Simulation summary

Calculations on ScCu3In2O6 (C2/m) with r²SCAN yield a volume of 13.4 Å^3/atom.

Calculations on monoclinic ordered W$_{0.5}$Mo$_{0.5}$Se$_{0.25}$S$_{1.75}$ (Cm, no. 8) with PET-OMat-S+D3(BJ) (machine-learned potential) yield a frequency of the lowest Γ-point optical mode (negative values denote imaginary frequencies) of 25.70 cm^-1.

Measurements on unstrained TiO2 (rutile, P42/mnm) find a smallest direct gap of 3.2 eV. With r²SCAN+D3(BJ), we obtain for rutile TiO2 (P42/mnm) (-0.5% biaxial strain in the (001) plane) a computed smallest direct gap of 2.229 eV.

With r²SCAN, we obtain for trigonal GaN$_{3}$Sc$_{2}$ (P$\bar{3}$m1, no. 164) ((0001)-plane biaxial strain: +2.4%, cell clamped out of plane) a computed electronic band gap of 1.17 eV.

With rev-vdW-DF2, we obtain for trigonal MoSSe (P3m1, no. 156) a bulk modulus B of 52 GPa.

With GGA-PBE, we obtain for hexagonal Mo$_{2}$N$_{3}$Zr (P6$_{3}$/mmc, no. 194) a near-Fermi-level density of states (DOS, window half-width ≈ 0.4 eV) of 0.482 states/eV per atom and an E − E(P$\bar{3}$m1 ordering) of -13.20 meV/atom.

With r²SCAN, we obtain for orthorhombic K$_{2}$Ni$_{2}$O$_{4}$Rb (Cmcm, no. 63) a magnetization M of 0.11 μB per atom.

With PET-MAD-S 1.6+D3(BJ) (machine-learned potential), we obtain for rhombohedral ordered Ga$_{0.5}$Al$_{0.5}$P (R3m, no. 160) (remark: without LO-TO splitting) an ω$_{max}$(Γ) of 443 cm^-1.

Calculations on rhombohedral ordered In$_{1.5}$Ga$_{0.5}$O$_{3}$ (R3, no. 146) with rSCAN yield a computed smallest direct gap of 1.802 eV.

With MS2, we obtain for rhombohedral ordered Sc$_{0.2}$In$_{0.4}$Al$_{0.4}$N (R3m, no. 160) an enthalpy of formation of -0.82 eV per atom.

Calculations on trigonal ordered Hg$_{0.5}$Zn$_{0.5}$S (P3m1, no. 156) (under biaxial strain of +1% in the (10$\bar{1}$0) plane) with GW (G0W0 from PBE) yield a computed electronic band gap of 0.99 eV.

Calculations on tetragonal CdLi$_{2}$Se$_{4}$Si (I$\bar{4}$, no. 82) with GGA-PBEsol yield a m$_{h}$* (harmonic average over directions) of 0.943 m_0.

Calculations on rhombohedral ordered PbHf$_{0.5}$Ti$_{0.5}$O$_{3}$ (R3m, no. 160) with SCAN (remark: doubtful: it includes the strain energy of another functional's geometry) yield an energy relative to the P4/mmm phase of -30.43 meV/atom.

With GFN1-xTB (tight binding), we obtain for fluorite-type CoSi$_{2}$ (under biaxial strain of +0.8% in the (001) plane) a ΔE vs. the undeformed cell of 0.921 meV/atom and an average of the two in-plane principal stresses (tension taken as positive) of 1.301 GPa.

With MACE-MPA-0 (machine-learned potential), we obtain for tetragonal O$_{5}$WZr (I4mm, no. 107) a volume of 20.1 Å^3/atom.

Calculations on orthorhombic AlB$_{7}$P$_{8}$ (Pmm2, no. 25) with HSE06@PBE yield a computed electronic band gap of 1.03 eV.

With RPBE, we obtain for cubic perovskite O$_{3}$PbSn (remark: without LO-TO splitting) an ω$_{max}$(Γ) of 618 cm^-1.

In the lab, unstrained GaN (F-43m) shows a band gap of 3.28 eV. Calculations on zinc-blende GaN (F-43m) (+2.4% uniaxial strain along [001]) with GGA-PBE yield a computed smallest direct gap of 1.438 eV.

Calculations on rhombohedral HgPbSe$_{2}$ (R$\bar{3}$m, no. 166) (1 GPa) with r²SCAN yield a volume of 26.0 Å^3/atom.

Calculations on GeSi5 (Pmma) (-2.4% uniaxial strain along [010], other dimensions held) with HSE06@PBE (remark: doubtful: the k-points may have missed a band edge, or a crossing of bands) yield a computed electronic band gap of 0.94 eV.

Calculations on monoclinic AlGaInP$_{3}$ (Cm, no. 8) with r²SCAN (remark: doubtful) yield a conduction-band effective mass of 0.36 m_0.

Calculations on CoNiSi (P3m1) with GGA-PBE yield a volume of 10.8 Å^3/atom.

With AM05, we obtain for InAl4N5 (R-3m) (-0.75% biaxial strain in the (0001) plane) a conduction-band effective mass of 0.51 m_0.

With GW (G0W0 from PBE), we obtain for orthorhombic ordered Sn$_{0.5}$Ge$_{0.5}$Se$_{0.5}$Te$_{0.5}$ (Pmc2$_{1}$, no. 26) (under biaxial strain of +2% in the (100) plane) a computed smallest direct gap of 1.032 eV.